First-principles data

| Crystal | Space group | System | experimental value | Functional | Volume per atom [Å³/atom] |
|---|---|---|---|---|---|
| TlNiO3 | R3c | - | TlNiO3 (P21/c): volume = 10.66 Å³/atom (diffraction) | PBE | 11.1 |
| Na2TaNbO6 | P4/mmm | -4.5% biaxial strain in the (001) plane | - | PET-OMat-S (machine-learned potential) | 11.8 |
| Sr3Ru2O7 | I4/mmm | - | volume = 12.96 Å³/atom (diffraction) | PBE | 13.5 |
| HfZrN2 | C2/m | +1% uniaxial strain along [100] | - | PET-OMAD-S (machine-learned potential) | 11.6 |
| Ni₄Fe₃Mn | P2/m, monoclinic | +0.75% equibiaxial strain in (001) | - | PBEsol | 10.9 |
| ordered LiTa₀.₅Nb₀.₅O₃ | R3, rhombohedral | -1.2% equibiaxial strain in (0001) | - | PET-MAD-S 1.6 (machine-learned potential) | 10.9 |
| Ba2PbO4 | Pbam | - | Ba2PbO4 (I4/mmm): volume = 17.53 Å³/atom (diffraction) | PET-OMAD-S (machine-learned potential) | 17.7 |
| Hg2SeS | P-4m2 | - | - | LDA | 26.3 |
| Al₂CuAg | Pmm2, orthorhombic | [001] axis strained uniaxially by +1.5% | - | PBE | 15.4 |
| B₃PAsSb | Imm2, orthorhombic | - | - | MACE-MPA-0 (machine-learned potential) | 14.5 |
| ordered Hf₀.₅Zr₀.₂₅Ti₀.₂₅Se₂ | P-3m1, trigonal | +2.4% equibiaxial strain in (0001) | - | r²SCAN+D3(BJ) | 25.3 |
| PbMoO5 | Amm2 | - | - | PBEsol | 15.1 |
| Ge3Sn | P21/m | - | - | PBEsol | 25.7 |
| Mo₂Nb₂Hf₂C₅ | Cm, monoclinic | +1.6% equibiaxial strain in (001) | - | PET-MAD-S 1.6 (machine-learned potential) | 12.5 |
| ordered BaTi₀.₅Zr₀.₅O₃ | P4/mmm, tetragonal | - | - | PBE | 14.1 |
| Sn₂KRbO₃ | R-3m, rhombohedral | - | - | PBE | 23.9 |
| CSi₂O₆ | C2, monoclinic | - | - | MACE-MPA-0+D3(BJ) (machine-learned potential) | 10.5 |
| Ti₂ZrNbSi₄ | Pmmm, orthorhombic | [001] axis strained uniaxially by +2.4% | - | PET-OMAD-S (machine-learned potential) | 15.5 |
| Pb₄SnSeTe₄ | R3m, rhombohedral | - | - | revTPSS | 32.6 |
| MoWTa | Amm2, orthorhombic | - | - | PBEsol | 16.1 |
| AlBiO₃ | P4mm, tetragonal | under an applied pressure of 2 GPa | - | r²SCAN+rVV10 | 11.2 |
| Ga₃LuTe₄ | I422, tetragonal | - | - | PBE | 26.8 |
| PtZrS₂Te₂ | Cm, monoclinic | - | - | PET-MAD-S 1.6 (machine-learned potential) | 25.6 |
| hexagonal WSi₂ | - | - | WSi2 (I4/mmm): volume = 13.48 Å³/atom (diffraction) | r2SCAN | 13.4 |